Simulation summary

HSE06 run on KAuI4 (P2_1/c, No. 14), H_i^×, 24-atom host supercell, chemical potentials taken from the elemental phases (remark: doubtful: it includes the strain energy of another functional's geometry) finished: energy of formation = 0.86 eV
r2SCAN+rVV10 run on monoclinic LaVO4, Rh_V, substituted fraction x = 1/4 finished: theoretical widest band gap in the vicinity of the Fermi level = 1.247 eV, theoretical E_gap (HOMO-LUMO) = 1.247 eV; vs measured: undoped LaVO4 (monoclinic monazite, P21/c): band gap 3.5 eV (powder)
r2SCAN run on Cd2HgSSe2 (P3m1), Te substituting for Se (next to 1 Cd and 3 Hg), 1 in 8 finished: unit-cell parameter a = 4.309 angstrom, lattice constant c = 10.57 angstrom, average distance from the impurity site to the 4 nearest atoms = 2.783 angstrom, ΔV_atom/V_atom = 1.635 %
r2SCAN run on ordered Sc0.375In0.125Al0.5N (Pm, No. 6), O_N (site 3 of 8), with 12.5% oxygen finished: theoretical widest band gap in the vicinity of the Fermi level = 1.510 eV, theoretical E_gap (HOMO-LUMO) = 0.000 eV
r2SCAN run on ordered Ge0.5Si5.5C (Cm, No. 8) finished: unit-cell parameter a = 15.85 angstrom, cell length b = 3.629 angstrom, lattice constant c = 8.951 angstrom
HSE06 run on Rb2ZnTe2 (Ibam, No. 72), P_Te, substituted fraction x = 1/12 finished: substitution energy = 2.26 eV
r2SCAN-L run on Hf2Nb2TiC5 (R3m, No. 160) finished: D(E) averaged from about 0.4 eV below to about 0.4 eV above E_F = 0.287 states/eV per atom
rev-vdW-DF2 run on Sn5Si2Ge7 (R3m, No. 160) finished: D(E) averaged from about 0.4 eV below to about 0.4 eV above E_F = 0.118 states/eV per atom
PBEsol+DMFT run on MnCo2Sn (Fm-3m), As substituting for Co, 1 in 16 finished: largest lasting magnetic moment of any d shell in the paramagnetic regime = 3.597 Bohr magnetons, highest instantaneous on-site magnetic moment of the d electrons = 3.739 Bohr magnetons
r2SCAN run on PdNi4, (110) film, approximately 9 Å thick, {100} in cubic notation, with iron replacing the outermost palladium finished: vacuum work function = 4.76 eV
HSE06 run on Ti2TaW2N5 (P3m1, No. 156), Va_W^× (site 2 of 2), simulation box of 40 atoms finished: D(E) averaged from about 0.4 eV below to about 0.4 eV above E_F = 0.316 states/eV per atom
r2SCAN run on SrLa5In6 (Immm, No. 71) finished: unit-cell parameter a = 5.602 angstrom, cell length b = 7.946 angstrom, lattice constant c = 16.89 angstrom
r2SCAN run on SrHgSn (Cmc2_1, No. 36), Va_Hg^×, 24-atom host supercell, chemical potentials taken from the elemental phases finished: energy of formation = 1.12 eV
r2SCAN-L run on ZrTaV4 (F-43m), neutral V-on-Ta antisite, 24-atom cell, from the pure elements (remark: doubtful: it includes the strain energy of another functional's geometry) finished: energy of formation = 0.78 eV
r2SCAN run on Ag2MnF5 (C2/c), Mg substituting for Ag, 1 in 8 (remark: doubtful: two programs disagree under PBEsol) finished: substitution energy = -5.27 eV
rev-vdW-DF2 run on Ag2TeCl6 (R-3, No. 148) finished: unit-cell parameter a = 6.808 angstrom, lattice constant c = 17.09 angstrom, volumetric mass density = 4.037 g cm⁻³, mean nearest-neighbour distance = 2.606 angstrom, avg. interlayer spacing = 5.698 angstrom